First-principles data

Q: What does r2SCAN give for tetragonal ErFe4Al9Si6 (P42/nmc, tetragonal) (remark: 4f levels left out)?
A: The computed VBM–CBM gap is 0.00 eV.

Q: What does r2SCAN give for tetragonal Ga<sub>10</sub>NiY<sub>2</sub> (I4/mmm)?
A: The computed VBM–CBM gap is 0.00 eV.

Q: What does r2SCAN give for tetragonal LaOY<sub>2</sub>Zr (P4/mmm)?
A: The computed VBM–CBM gap is 0.00 eV.

Q: What does HSE06 give for rhombohedral ordered SrSe<sub>0.5</sub>S<sub>0.5</sub> (R3m)?
A: The computed VBM–CBM gap is 3.28 eV.

Q: What does HSE06 give for calcite-type BLuO<sub>3</sub>?
A: The computed VBM–CBM gap is 7.00 eV.

Task: estimate the HSE06 result for monoclinic Cs2PrSmSe4 (P2/m, monoclinic) (remark: 4f levels left out).
Answer: computed VBM–CBM gap 2.55 eV

Task: estimate the HSE06 result for monoclinic C<sub>8</sub>H<sub>16</sub>Au<sub>2</sub>N<sub>8</sub>Ni (C2/m).
Answer: computed VBM–CBM gap 2.74 eV

Task: estimate the r2SCAN result for NaAlH3BP2O10 (C2/c).
Answer: computed VBM–CBM gap 6.80 eV

Task: estimate the r²SCAN+rVV10 result for monoclinic C<sub>14</sub>H<sub>21</sub>NO (P2<sub>1</sub>).
Answer: computed VBM–CBM gap 2.61 eV

Q: What does HSE06 give for tetragonal Cu<sub>2</sub>LaO<sub>8</sub>Ra<sub>2</sub>Ta (P4/mmm)?
A: The computed VBM–CBM gap is 2.53 eV.

Q: What does HSE06 give for Sr5As2OSe (Cmc21)?
A: The computed VBM–CBM gap is 1.62 eV.

Task: estimate the HSE06 result for monoclinic Bi<sub>3</sub>CuO<sub>6</sub> (P2/m).
Answer: computed VBM–CBM gap 1.48 eV

Task: estimate the r2SCAN result for monoclinic Cd<sub>3</sub>O<sub>10</sub>Se<sub>3</sub> (P2<sub>1</sub>).
Answer: computed VBM–CBM gap 3.93 eV
Experimentally, it has a band gap of 4.39 eV (298 K, UV-vis diffuse reflectance).

Task: estimate the r²SCAN+U result for triclinic O<sub>6</sub>PuRbSe (P1).
Answer: computed VBM–CBM gap 1.88 eV

Task: estimate the r2SCAN result for Y2CoCu (Amm2).
Answer: computed VBM–CBM gap 0.00 eV

Q: What does HSE06 give for orthorhombic Cl<sub>4</sub>RbSc (Pbcn)?
A: The computed VBM–CBM gap is 5.60 eV.

Q: What does HSE06 give for tetragonal Cs<sub>3</sub>H<sub>8</sub>Tc (I-42m)?
A: The computed VBM–CBM gap is 3.17 eV.

Task: estimate the GW (G0W0 from r²SCAN) result for rhombohedral Bi<sub>3</sub>LuO<sub>6</sub> (R-3).
Answer: computed VBM–CBM gap 3.74 eV

Q: What does r²SCAN+U give for CoThF6 (R-3)?
A: The computed VBM–CBM gap is 4.04 eV.

Task: estimate the r2SCAN result for trigonal CsO<sub>8</sub>RhSe<sub>2</sub> (P-3).
Answer: computed VBM–CBM gap 2.21 eV

Task: estimate the HSE06 result for monoclinic Ba<sub>2</sub>PtSi (P2<sub>1</sub>/m).
Answer: computed VBM–CBM gap 0.00 eV

Q: What does r²SCAN+rVV10 give for triclinic C<sub>15</sub>H<sub>8</sub>FNO<sub>2</sub> (P-1)?
A: The computed VBM–CBM gap is 2.57 eV.

Task: estimate the r2SCAN result for orthorhombic NaO<sub>4</sub>SiYb (Pnma).
Answer: computed VBM–CBM gap 0.85 eV

Task: estimate the r2SCAN result for orthorhombic AlCuMg (Fmmm).
Answer: computed VBM–CBM gap 0.00 eV

Q: What does r²SCAN+rVV10 give for rhombohedral GdI (R-3m)?
A: The computed VBM–CBM gap is 0.00 eV.

Task: estimate the r2SCAN result for TiNiPt2 (I4/mmm).
Answer: computed VBM–CBM gap 0.00 eV

Q: What does HSE06 give for Lu11Y5O24 (C2)?
A: The computed VBM–CBM gap is 5.53 eV.

Q: What does HSE06 give for monoclinic K<sub>5</sub>Sb<sub>3</sub>Sn (P2<sub>1</sub>/c)?
A: The computed VBM–CBM gap is 1.15 eV.

Q: What does r2SCAN give for cubic CrMn<sub>2</sub>Si (Fm-3m)?
A: The computed VBM–CBM gap is 0.00 eV.

Q: What does r²SCAN+rVV10 give for monoclinic As<sub>6</sub>Ba<sub>3</sub>Ce<sub>2</sub>Th (C2/m)?
A: The computed VBM–CBM gap is 0.70 eV.

Task: estimate the r2SCAN result for monoclinic CoMoPt<sub>6</sub> (C2/m).
Answer: computed VBM–CBM gap 0.00 eV

Q: What does HSE06 give for monoclinic CTe<sub>2</sub>Y<sub>3</sub> (C2/c)?
A: The computed VBM–CBM gap is 0.00 eV.